First-principles data

WSiGe [P3_212] (uniaxially strained by +1.5% along [0001], zero transverse strain) was studied in r2SCAN meta-GGA, where its strain energy per atom equals 3.872 meV atom⁻¹ and its stress along the uniaxial loading direction (positive for tension) equals 5.660 GPa.
ScNbVMo [Pm] (+2.25% uniaxial strain along [100]) was studied in PET-OMAD-S (machine-learned potential), where its strain energy per atom equals 2.236 meV atom⁻¹ and its stress along the uniaxial loading direction (positive for tension) equals 1.968 GPa.
Within HSE06@PBE, Si3C5 [P-43m] (-2.25% (001) biaxial strain) is found to have a calculated E_g^dir of 2.079 eV.
ReNi2Zn [Pmmm] was studied in r2SCAN meta-GGA, where its calculated VBM–CBM gap equals 0.0 eV.
ZnPbS2 [P4mm] (at 4 GPa) was studied in rev-vdW-DF2 (remark: doubtful), where its N(E) within ~0.2 eV of E_F equals 0.139 states/eV per atom.
Within MACE-MPA-0 (machine-learned potential), PdCrO2 [C2/m] (ε_[010] = +3%, uniaxial) is found to have an atomic volume of 12 Å^3/atom.
Within MACE-MPA-0 (machine-learned potential), HfZrNb2O8 [Pmm2] (+2.25% biaxial strain in (001), no Poisson relaxation) is found to have a strain energy per atom of 19.66 meV atom⁻¹ and a mean in-plane stress σ_∥ (positive = tensile) of 11.87 GPa.
V2CrTa3C6 [C2/m] was studied in DFT (PBEsol), where its net magnetization equals 0.1 μB/atom.
W2Mo2S7Se [Pm] was studied in GFN1-xTB (tight binding), where its m_e* equals 0.78 m₀.
In experiments on WC (P-6m2) at ambient pressure, the volume is 10.38 Å³/atom (300 K, diffraction). Within DFT (PBEsol), hexagonal WC (external pressure of 12 GPa) is found to have an atomic volume of 10 Å^3/atom.
NiCo2B [Pnma] (+2.25% (001) biaxial strain) was studied in DFT (PBEsol), where its lattice constant a equals 5.270 angstrom, its lattice constant b equals 6.675 angstrom, its c-axis length equals 4.198 angstrom, its volumetric mass density equals 8.428 g cm⁻³, its mean distance to the closest neighbouring atom equals 2.024 angstrom and its shortest Ni–neighbor distance in the first coordination shell equals 2.015 angstrom.
Within DFT (PBEsol), Ba3ZrTi2O9 [Amm2] is found to have a ΔH_f of -3.3 eV atom⁻¹.
Within DFT (PBE), alpha-NaOH [Cmcm] is found to have a min. optical phonon freq. at Γ (imag. as negative) of -191.3 cm^-1.
Within DFT (PBEsol), TaB2 [P6_3/mmc] is found to have a min. optical phonon freq. at Γ (imag. as negative) of 92.48 cm^-1.
SnGeSi14 [P-42m] (+1.5% uniaxial strain along [001]) was studied in r2SCAN meta-GGA, where its mean lateral strain ε_lat equals -0.402 %.
In3GaSe4 [P3m1] (-3% (0001) biaxial strain) was studied in PET-OMat-S+D3(BJ) (machine-learned potential), where its min. optical phonon freq. at Γ (imag. as negative) equals 17.12 cm^-1.